Calculated properties

* TiCoNiSi2 [I-4m2]: PBEsol unit-cell parameter a 3.565 Å, c lattice constant 9.828 Å, mass density 5.895 g cm⁻³, ⟨dNN⟩ 2.330 Å, minimum interatomic distance 2.222 Å
* Ga2Al2As3P [Pm, no. 6], substitutional Fe on the Ga site (next to 2 As and 2 P), site fraction 1/8: PBEsol substitutional energy 1.97 eV
* rutile TiO2 [P42/mnm], (101) surface, 7.5 Å film: PBE CBM depth below vacuum 4.58 eV [measured: TiO2 (rutile, P42/mnm): electron affinity 4 eV]
* Al4PAs2Sb [Cm]: HSEsol theoretical Eg 1.43 eV
* SnC2Si5 [Cm]: r2SCAN+rVV10 near-Fermi-level density of states (DOS, window half-width ≈ 0.4 eV) 0.229 states/eV per atom
* Al2SbAs [P-4m2, no. 115]: PBE unit-cell parameter a 4.231 Å, c lattice constant 5.981 Å
* 1T-IrTe2: PBE+D3(BJ) near-Fermi-level density of states (DOS, window half-width ≈ 0.4 eV) 0.526 states/eV per atom
* zinc-blende GaSb [F-43m], Pb substituting for Ga, 1 in 16: PBE+D3(BJ) (remark: doubtful: it includes the strain energy of another functional's geometry) substitutional energy 1.25 eV
* D0a TaNi3, substitutional Hf on the Ta site, site fraction 1/8: r2SCAN near-Fermi-level density of states (DOS, window half-width ≈ 0.4 eV) 0.602 states/eV per atom
* YSc5N6 [P2/m]: PBE atomic volume 12.1 Å³/atom
* SrCu2Ge2 [I4/mmm, no. 139], neutral missing Ge atom, 25-atom supercell: PBEsol mean radial displacement of the defect's first coordination shell (positive outward) 0.314 Å, greatest distance moved by any host atom 0.397 Å
* TaPO5 [P4/nmm, no. 129]: LAK atomic volume 12.0 Å³/atom [measured: TaPO5 (P21/c): volume 14.08 Å³/atom (diffraction)]
* CoNi2Si3Ge3 [Imm2, no. 44]: rSCAN (remark: doubtful: it includes the strain energy of another functional's geometry) ΔHf -0.19 eV/atom
* Ga2AlAs3 [Imm2, no. 44], substitutional Bi on the As site (next to 1 Al and 3 Ga), biaxial ε∥ = +0.75% on (001), doping level 1/15: PBEsol theoretical max. energy gap near EF 0.655 eV, theoretical highest occupied to lowest unoccupied eigenvalue gap 0.655 eV
* CaYAsS [P4/mmm, no. 123], (1 1 0) face, t_film = 5.7 Å: revPBE theoretical Eg 0.75 eV
* Zr2SnGeO8 [I-42m]: MACE-MPA-0+D3(BJ) (machine-learned potential) bulk modulus K 216 GPa
* monoclinic ZrO2 [P21/c], (010) surface, 7.9 Å film: LDA E_vac − E_VBM 3.82 eV
* Li7TaO6 [R3, no. 146], substitutional Ni on the Li site (site 3 of 3), 14.3% Ni-doped: RPBE+U theoretical highest occupied to lowest unoccupied eigenvalue gap 0.000 eV
* TiSnSiO6 [P1, no. 1]: rigid-ion Morse (force field) Hill shear modulus 33.99 GPa, Hill-averaged Young's modulus 85.52 GPa, highest zone-center phonon frequency of the computed cell 969.3 cm-1, ν (Hill average) 0.258, longitudinal sound velocity vl (polycrystalline) 5.440 km/s, transverse sound velocity vt of the polycrystalline aggregate 3.106 km/s
* Hf4TiN5 [R-3m]: PBE ΔHf -1.74 eV/atom
* InGa3Se3S [P3m1, no. 156], substitutional As on the Se site (site 3 of 3), site fraction 1/12: PBE+D3(BJ) unit-cell parameter a 3.810 Å, c lattice constant 15.54 Å, avg. dopant–NN distance (3 neighbors) 2.421 Å, volume change per atom -1.267 %
* BaPbSn2F8 [C2/m]: HSE06@PBE theoretical Eg^dir 5.136 eV
* zinc blende CdS [F-43m, no. 216], (1 1 0) face, t_film = 4.2 Å: PW91 (remark: doubtful: it includes the strain energy of another functional's geometry) surface energy γ 0.29 J/m2
* EuGe2 [P6/mmm, no. 191], (11-20) face, t_film = 8.8 Å: PBE (remark: doubtful) near-Fermi-level density of states (DOS, window half-width ≈ 0.2 eV) 1.041 states/eV per atom, degree of spin polarisation around EF 59.17 %
* B2NP [P3m1, no. 156]: PBE (remark: doubtful: it includes the strain energy of another functional's geometry) ΔHf -0.22 eV/atom
* MgZnO2 [R-3m], Ga substituting for Zn, 1 in 7: PBE unit-cell parameter a 3.060 Å, c lattice constant 14.90 Å, avg. dopant–NN distance (6 neighbors) 2.118 Å, volume change per atom 1.819 %
* Sc2VN3 [P-3m1, no. 164], (10-10) face, t_film = 7.9 Å: PBE near-Fermi-level density of states (DOS, window half-width ≈ 0.2 eV) 0.446 states/eV per atom
* CdZnSSe [R3m, no. 160], substitutional Br on the S site, 25% Br-doped: r2SCAN+D4 theoretical max. energy gap near EF 1.470 eV, theoretical highest occupied to lowest unoccupied eigenvalue gap 0.000 eV [measured: Cd0.5Zn0.5S0.5Se0.5 (wurtzite, P63mc): band gap 2.43 eV (film, 300 K, optical transmission)]
* AlN, free-standing 2D crystal: LDA E_vac − E_VBM 5.63 eV
* K2CdZnBi2 [P-6m2], (11-20) surface, 9.6 Å film: PBE CBM depth below vacuum 3.12 eV
* Bi3SbTe6 [Cm, no. 8], substitutional As on the Te site (site 3 of 6), site fraction 1/18: PBE+D3(BJ) substitutional energy 0.88 eV
* Ti2AlAs [Imm2, no. 44], (1 0 0) face, t_film = 6.9 Å: PBE ⟨dNN⟩ 2.562 Å, separation of the film's two opposite outermost atomic planes 5.362 Å, minimum interatomic distance 2.533 Å